Benchmark for HoIrSi (Pnma)

Volume. Calculations give 17.86 Å³/atom with GGA-PBE and 17.61 Å³/atom with r²SCAN. In the lab it is 17.53 Å³/atom (diffraction) and 17.55 Å³/atom (diffraction).